Computed values

Calculations on Hf$_{2}$NbSi$_{2}$Ge [Cmmm] with DFT-LDA (remark: doubtful: it includes the strain energy of another functional's geometry) yield a ΔH$_{f}$ of -0.47 eV atom⁻¹.
Calculations on Li$_{2}$NbF$_{6}$ [P312] with DFT (PBEsol) yield a ΔH$_{f}$ of -2.94 eV atom⁻¹.
With vdW-DF-C09, we obtain for Mg$_{4}$LaAl$_{3}$ [P4/mmm] a ΔH$_{f}$ of -0.10 eV atom⁻¹.
With SevenNet-l3i5 (machine-learned potential), we obtain for GeSeS [P4/mbm] a ΔH$_{f}$ of -0.03 eV atom⁻¹.
With r2SCAN meta-GGA, we obtain for LuCu$_{5}$ [P6/mmm] a ΔH$_{f}$ of -0.18 eV atom⁻¹. In experiments on LuCu5 (F-43m), the formation enthalpy is -112.8 kJ/mol (powder, direct synthesis calorimetry).
Calculations on CaNi$_{3}$Si$_{2}$ [P6/mmm] with DFT (PBEsol) yield a ΔH$_{f}$ of -0.65 eV atom⁻¹.
Calculations on La$_{4}$SiGe$_{3}$ [Cm] with r2SCAN meta-GGA yield a ΔH$_{f}$ of -0.89 eV atom⁻¹.
Calculations on Sn$_{3}$Si$_{5}$C$_{8}$ [P3m1] with r²SCAN+rVV10 yield a ΔH$_{f}$ of 0.67 eV atom⁻¹.
Calculations on La3Ru2Ge3 [C2/m] with PET-OMat-S (machine-learned potential) yield a ΔH$_{f}$ of -0.60 eV atom⁻¹.
Calculations on Cd$_{3}$Hg$_{2}$Se$_{5}$ [R3m] with DFT (PBEsol) yield a ΔH$_{f}$ of -0.41 eV atom⁻¹.
With r2SCAN meta-GGA, we obtain for AuZn$_{2}$Ag [P4/mmm] a ΔH$_{f}$ of -0.13 eV atom⁻¹.
Calculations on SrCu4Sn2 [I4/mcm] with vdW-DF3-opt1 yield a ΔH$_{f}$ of -0.24 eV atom⁻¹.
With PET-OMAD-S (machine-learned potential), we obtain for BeHgSiSe$_{4}$ [I$\bar{4}$] a ΔH$_{f}$ of -0.45 eV atom⁻¹.
Calculations on Zn$_{4}$Ga$_{2}$N [I4$_{1}$/amd] with DFT (PBEsol) yield a ΔH$_{f}$ of 0.19 eV atom⁻¹.
With r2SCAN meta-GGA, we obtain for Zn$_{2}$CdHg$_{4}$STe$_{6}$ [Cm] a ΔH$_{f}$ of -0.34 eV atom⁻¹.
Calculations on InGaAl2P4 [R3m] with SevenNet-l3i5 (machine-learned potential) yield a ΔH$_{f}$ of -0.46 eV atom⁻¹.
With rev-vdW-DF2, we obtain for TiSnPtS$_{6}$ [P3m1] a ΔH$_{f}$ of -0.80 eV atom⁻¹.
With vdW-DF2, we obtain for Au3NbTe4 [Ima2] (remark: doubtful: it includes the strain energy of another functional's geometry) a ΔH$_{f}$ of 0.13 eV atom⁻¹.
With optB88-vdW, we obtain for GeSnC [P$\bar{3}$m1] (remark: doubtful: it includes the strain energy of another functional's geometry) a ΔH$_{f}$ of 0.63 eV atom⁻¹.
Calculations on Mn$_{4}$NiAl$_{5}$ [P4/mmm] with AM05 (remark: doubtful: it includes the strain energy of another functional's geometry) yield a ΔH$_{f}$ of -0.30 eV atom⁻¹.
With DFT (PBEsol), we obtain for Co3Zn2Ga [P-3m1] a ΔH$_{f}$ of -0.14 eV atom⁻¹.
With PET-OMat-S (machine-learned potential), we obtain for MgHg$_{2}$Be$_{2}$Se$_{5}$ [I$\bar{4}$m2] a ΔH$_{f}$ of -0.57 eV atom⁻¹.
Calculations on Ba2SrAg3In9 [Fmm2] with PET-MAD-S 1.6 (machine-learned potential) yield a ΔH$_{f}$ of -0.46 eV atom⁻¹.
Calculations on Ag$_{2}$ZnI$_{4}$ [Aem2] with DFT (PBEsol) yield a ΔH$_{f}$ of -0.51 eV atom⁻¹.